* orthorhombic Co₃Mo₃Ta₂ in Amm2: PET-OMat-S (machine-learned potential) lowest Γ-point phonon frequency excluding acoustic modes (imaginary reported as negative) -63.23 cm⁻¹
* cubic In₃Li in Pm3̄m: GGA-PBEsol lowest Γ-point phonon frequency excluding acoustic modes (imaginary reported as negative) 69.73 cm⁻¹
* monoclinic ordered Ge₀.₅Si₀.₅OS in C2: SevenNet-l3i5 (machine-learned potential) lowest Γ-point phonon frequency excluding acoustic modes (imaginary reported as negative) 61.41 cm⁻¹
* orthorhombic NiRb₂Te₂ in Immm, under +3% shear between [100] and [010]: DFT-LDA lowest Γ-point phonon frequency excluding acoustic modes (imaginary reported as negative) 43.31 cm⁻¹
* Se in P3121, -1% uniaxial strain along [0001]: optB88-vdW lowest Γ-point phonon frequency excluding acoustic modes (imaginary reported as negative) 115.2 cm⁻¹
* InCl in Cmcm, +2.4% uniaxial strain along [010]: GGA-PBEsol lowest Γ-point phonon frequency excluding acoustic modes (imaginary reported as negative) 25.68 cm⁻¹
* rhombohedral Bi₂AgLiO₆ in R32: MACE-MPA-0 (machine-learned potential) lowest Γ-point phonon frequency excluding acoustic modes (imaginary reported as negative) -102.7 cm⁻¹
* tetragonal LaOF in P4/nmm: GGA-PBE lowest Γ-point phonon frequency excluding acoustic modes (imaginary reported as negative) -59.78 cm⁻¹, average high-frequency dielectric constant 3.610, n∞ (orientational average) 1.900
* Ga4TeSeS2 in P3m1, -2% biaxial strain in the (0001) plane: PBE+D3(BJ) lowest Γ-point phonon frequency excluding acoustic modes (imaginary reported as negative) 20.92 cm⁻¹
* orthorhombic PdCoFe in Pmm2: EAM (force field) lowest Γ-point phonon frequency excluding acoustic modes (imaginary reported as negative) 68.43 cm⁻¹
* hexagonal ordered W₀.₅Mo₀.₅S₂ in P6̄m2: rev-vdW-DF2 lowest Γ-point phonon frequency excluding acoustic modes (imaginary reported as negative) 28.71 cm⁻¹
* hexagonal WP in P6̄m2: r²SCAN lowest Γ-point phonon frequency excluding acoustic modes (imaginary reported as negative) 394.6 cm⁻¹
* monoclinic ordered Sn₀.₂₅Si₀.₂₅Ge₀.₅O₂ in P2/m, under +1.12% shear between [001] and [010]: PET-MAD-S 1.6 (machine-learned potential) lowest Γ-point phonon frequency excluding acoustic modes (imaginary reported as negative) 149.8 cm⁻¹
* orthorhombic MoNbN₂ in Pmm2: PET-OMat-S (machine-learned potential) lowest Γ-point phonon frequency excluding acoustic modes (imaginary reported as negative) 189.2 cm⁻¹
* rhombohedral Sb₂Te₃ in R3̄m, at a pressure of 1.5 GPa: PBE+D3(BJ) lowest Γ-point phonon frequency excluding acoustic modes (imaginary reported as negative) 56.05 cm⁻¹
* rhombohedral Cu₃TeS₃Cl in R3m, +0.8% (0001) biaxial strain: GGA-PBE lowest Γ-point phonon frequency excluding acoustic modes (imaginary reported as negative) 59.95 cm⁻¹
* hexagonal InN, -0.75% (112̄0) biaxial strain: GGA-PBE lowest Γ-point phonon frequency excluding acoustic modes (imaginary reported as negative) 82.64 cm⁻¹
* rhombohedral CdNi₄Mn₂Si in R3̄m: SevenNet-l3i5 (machine-learned potential) lowest Γ-point phonon frequency excluding acoustic modes (imaginary reported as negative) 84.08 cm⁻¹
* orthorhombic Ru₂CoSi₆ in Immm: GGA-PBE lowest Γ-point phonon frequency excluding acoustic modes (imaginary reported as negative) 153.9 cm⁻¹
* cubic ordered Al₀.₂₅In₀.₇₅As in P4̄3m: GGA-PBE lowest Γ-point phonon frequency excluding acoustic modes (imaginary reported as negative) 49.74 cm⁻¹
* rhombohedral ordered PbSe₀.₅Te₀.₅ in R3̄m, +2% (0001) biaxial strain: GFN1-xTB (tight binding) lowest Γ-point phonon frequency excluding acoustic modes (imaginary reported as negative) -62.35 cm⁻¹
* hexagonal WS₂ in P6₃/mmc, +2% (0001) biaxial strain: PBE+D3(BJ) lowest Γ-point phonon frequency excluding acoustic modes (imaginary reported as negative) 28.88 cm⁻¹, average high-frequency dielectric constant 11.86, n∞ (orientational average) 3.443; vs measured: unstrained WS2 (3R, R3m): electronic permittivity = 6.8 (along c, 77 K, derived from reflectance at 0.83 um, liquid-nitrogen temperature); unstrained WS2 (P63/mmc): refractive index = 3.75 (at 1550 nm, in the basal plane, spectroscopic ellipsometry)
* trigonal Bi₂Mg₂Ca in P3̄m1: PBEsol+D3 lowest Γ-point phonon frequency excluding acoustic modes (imaginary reported as negative) 61.19 cm⁻¹
* cubic ZrO2 in Fm-3m, at 8 GPa: r²SCAN lowest Γ-point phonon frequency excluding acoustic modes (imaginary reported as negative) 274.9 cm⁻¹
* rhombohedral CuAuI₂ in R3m: GGA-PBEsol lowest Γ-point phonon frequency excluding acoustic modes (imaginary reported as negative) 19.17 cm⁻¹
* trigonal GaCuO₂ in P3m1: MACE-MPA-0 (machine-learned potential) lowest Γ-point phonon frequency excluding acoustic modes (imaginary reported as negative) 57.69 cm⁻¹
* hexagonal TiGe in P6₃/mmc: PET-MAD-S 1.6 (machine-learned potential) lowest Γ-point phonon frequency excluding acoustic modes (imaginary reported as negative) 94.70 cm⁻¹
* hexagonal OsBC in P6̄m2: GGA-PBE lowest Γ-point phonon frequency excluding acoustic modes (imaginary reported as negative) -217.0 cm⁻¹
* MnFe2Ge in Fm-3m: GGA-PBE (remark: not the ground state) lowest Γ-point phonon frequency excluding acoustic modes (imaginary reported as negative) 222.2 cm⁻¹
* trigonal ordered Mg₀.₅Cd₀.₂₅Zn₀.₂₅O in P3m1, under +6.75% shear between [11̄00] and [0001]: GGA-PBEsol lowest Γ-point phonon frequency excluding acoustic modes (imaginary reported as negative) 53.78 cm⁻¹
* rhombohedral SnP₃ in R3̄m, at a pressure of 8 GPa: PET-MAD-S 1.6 (machine-learned potential) lowest Γ-point phonon frequency excluding acoustic modes (imaginary reported as negative) 80.87 cm⁻¹
* tetragonal InYAg₂Se₄ in I4̄: SevenNet-l3i5 (machine-learned potential) lowest Γ-point phonon frequency excluding acoustic modes (imaginary reported as negative) 28.87 cm⁻¹